{"compound": "HfAc2N2Se2", "space_group": "I4/mmm", "method": "revPBE0", "calculated min. direct gap [eV]": 2.828, "optical transition energy (median) [eV]": 7.388}
{"compound": "alpha-neptunium", "method": "CHGNet 0.3.0 (machine-learned potential)", "bulk modulus [GPa]": 203, "measured": "bulk modulus 118 GPa (295 K, energy-dispersive X-ray diffraction in a diamond anvil cell to 52 GPa)"}
{"compound": "Ga6AlPSb6", "space_group": "Imm2", "method": "GGA-PBEsol", "calculated min. direct gap [eV]": 0.227}
{"compound": "CClN", "space_group": "I4mm", "system": "at 3 GPa", "method": "HSE06+D3", "volumetric strain [%]": -22.96}
{"compound": "InCuCa2O3S", "space_group": "P4/nmm", "method": "M06-SX", "calculated bandgap energy [eV]": 2.32}
{"compound": "Zn2SnAs3", "space_group": "Cm", "method": "r2SCAN meta-GGA", "mean atomic volume [A^3/atom]": 24.1}
{"compound": "PbCd2SeTe2", "space_group": "P3m1", "system": "at 2 GPa", "method": "LC-ωPBE", "calculated bandgap energy [eV]": 4.91}
{"compound": "Pd8Ge", "space_group": "I4/mmm", "method": "HSE06 hybrid DFT", "ΔE_f [eV per atom]": -0.26}
{"compound": "SrB2PbS6", "space_group": "R-3", "method": "MACE-MPA-0 (machine-learned potential)", "C44 [GPa]": 11.58, "VRH Poisson's ratio": 0.369, "polycrystalline P-wave velocity [km s⁻¹]": 3.669, "S-wave velocity of the polycrystalline material [km s⁻¹]": 1.673, "Θ_D (elastic) [K]": 193.4}
{"compound": "MnPt3", "space_group": "P4/mmm", "system": "+2.4% biaxial strain in the (001) plane", "method": "v2-sregTM", "density of states within about 0.4 eV of the Fermi energy [states/eV per atom]": 0.873, "maximum atom-resolved spin moment [Bohr magnetons]": 3.488, "measured": "unstrained MnPt3 (Pm-3m): ordered moment 3.6 μB (for Mn)"}
{"compound": "Ir3Sn4", "space_group": "C2/m", "method": "GGA-PBEsol", "calculated bandgap energy [eV]": 0.00}
{"compound": "Pb4ZnSSe4", "space_group": "I4/m", "method": "GGA-PBEsol", "mean atomic volume [A^3/atom]": 26.0}
{"compound": "C4H10N4O2", "space_group": "P21/c", "system": "strained +3.6% in shear between [010] and [001]", "method": "rVV10", "strain-induced change in total energy [meV atom⁻¹]": 0.295, "τ_shear [GPa]": 0.324}
{"compound": "InZnCuO3", "space_group": "P3m1", "method": "optB88-vdW", "density of states within about 0.2 eV of the Fermi energy [states/eV per atom]": 0.756}
{"compound": "Sc2CuAl3", "space_group": "P3m1", "method": "PET-OMAD-S (machine-learned potential)", "remark": "without LO-TO splitting", "top zone-centre optical mode [cm^-1]": 397}
{"compound": "HgLi2GeS3Se", "space_group": "P1", "system": "P1 configuration, 50% heteroatomic pairs", "method": "revM06", "remark": "doubtful: it includes the strain energy of another functional's geometry", "relative energy vs. Cm ordering [meV atom⁻¹]": 7.838}
{"compound": "FeCuSr2O3Se", "space_group": "P4/nmm", "method": "PBEsol+DMFT", "maximum PM-phase persistent d-shell moment [Bohr magnetons]": 4.661, "largest instantaneous d-shell magnetic moment [Bohr magnetons]": 4.693}
{"compound": "AuCs5O2Se", "space_group": "P4/mmm", "method": "evGW0@r2SCAN", "calculated bandgap energy [eV]": 2.32}
{"compound": "Pd6FeMn2", "space_group": "Fmmm", "method": "GGA-PBEsol", "remark": "not the ground state", "a-axis length [Å]": 3.917, "unit cell dimension b [Å]": 11.01, "lattice constant c [Å]": 11.79, "crystallographic density D_x [g/cm^3]": 10.51, "mean nearest-neighbour distance [Å]": 2.620}
{"compound": "Sn4S3Te", "space_group": "Amm2", "method": "GGA-PBEsol", "mean atomic volume [A^3/atom]": 25.6}
{"compound": "Lu5InN6", "space_group": "C2/m", "method": "HSE06 hybrid DFT", "calculated min. direct gap [eV]": 2.469, "hole effective mass (harmonic mean over directions) [m_e]": 0.405}
{"compound": "In12NiCo", "space_group": "I4/mmm", "system": "biaxially strained by +1.5% in the (110) plane", "method": "r2SCAN meta-GGA", "remark": "doubtful", "strain-induced change in total energy [meV atom⁻¹]": 2.994}
{"compound": "pyrite-type lead(IV) oxide", "system": "+4.5% [001] uniaxial strain", "method": "r2SCAN meta-GGA", "mean atomic volume [A^3/atom]": 13.2, "measured": "unstrained PbO2 (P42/mnm): volume 13.87 Å³/atom (diffraction)"}
{"compound": "Cr4WC4N", "space_group": "R-3m", "method": "SevenNet-0 (machine-learned potential)", "remark": "without LO-TO splitting", "top zone-centre optical mode [cm^-1]": 604}
{"compound": "wolframite-type gallium tantalate", "space_group": "P2/c", "system": "biaxially strained by +3% in the (001) plane", "method": "SG4", "remark": "doubtful", "hole effective mass (harmonic mean over directions) [m_e]": 1.607}
{"compound": "GaNb4C2P", "space_group": "P-6m2", "method": "optPBE-vdW", "calculated bandgap energy [eV]": 0.00}
{"compound": "Mo5Nb2", "space_group": "C2/m", "method": "HSE06 hybrid DFT", "mean atomic volume [A^3/atom]": 16.0}
{"compound": "SnMg2SiN4", "space_group": "I-42m", "system": "under an applied pressure of 3 GPa", "method": "DD-r2SCANH", "calculated bandgap energy [eV]": 3.43}
{"compound": "Zn3TiZr2", "space_group": "P4/mmm", "method": "GGA-PBEsol", "ΔE_f [eV per atom]": -0.27}
{"compound": "TaMoTiC3", "space_group": "C2/m", "method": "PET-OMat-S (machine-learned potential)", "mean atomic volume [A^3/atom]": 10.6}
{"compound": "HfCs2Cl4Br2", "space_group": "C2/m", "method": "HSE06 hybrid DFT", "mean atomic volume [A^3/atom]": 34.8}
{"compound": "Al5Ir2NiCo2", "space_group": "P1", "system": "ordered, space group P1", "method": "HSE06 hybrid DFT", "remark": "doubtful: it includes the strain energy of another functional's geometry", "relative energy vs. Cm ordering [meV atom⁻¹]": 88.83}